DFT results

We ran PBE on CaNiSi [Pnma] and found that its volume is 17 Å^3/atom.
We ran r2SCAN+rVV10 on BaPt$_{3}$ZnSi$_{4}$ [Cmcm] and found that its volume is 18 Å^3/atom.
When KBrF$_{2}$ [P4/mmm] is calculated with r2SCAN+rVV10, the volume is 21 Å^3/atom.
When K4TeI2 [P4122] is calculated with r2SCAN+rVV10, the volume is 54 Å^3/atom.
We ran r2SCAN on CsRu(PO$_{4}$)$_{2}$ [P$\bar{3}$m1] and found that its volume is 17 Å^3/atom.
When CoNiAl$_{2}$ [P4/mmm] is calculated with r2SCAN, the volume is 12 Å^3/atom.
When wurtzite-stannite copper cadmium germanium sulfide is calculated with PBE, the volume is 20 Å^3/atom. In the lab, it shows a volume of 19.85 Å³/atom (diffraction).
When NaBaAs [P6$_{3}$/mmc] is calculated with HSE06, the volume is 30 Å^3/atom.
We ran r2SCAN on BaRh$_{2}$SnGe [P4/nmm] and found that its volume is 21 Å^3/atom.
When MnNiCuAl [F$\bar{4}$3m] is calculated with r2SCAN, the volume is 12 Å^3/atom.
When (H3O)MgF3·6H2O [R3] is calculated with r2SCAN+D3, the volume is 8 Å^3/atom.
When Zn$_{2}$B$_{2}$O$_{5}$ [Imm2] is calculated with r2SCAN, the volume is 10 Å^3/atom.
When Na$_{3}$BO$_{3}$ (sodium orthoborate) [P6$_{3}$/m] is calculated with r2SCAN, the volume is 12 Å^3/atom. Experimentally, Na3BO3 (P21/c) has a volume of 12.18 Å³/atom (diffraction).
When BaP$_{2}$O$_{6}$ (barium metaphosphate) [P1] is calculated with r2SCAN, the volume is 15 Å^3/atom. Experimentally, BaP2O6 (P212121) has a volume of 14.08 Å³/atom (diffraction).
When Cs2NiFeO4 [C2] is calculated with r2SCAN+U, the volume is 18 Å^3/atom.
When LuOCl (lutetium oxychloride) [P4/nmm] is calculated with optB86b-vdW, the volume is 16 Å^3/atom.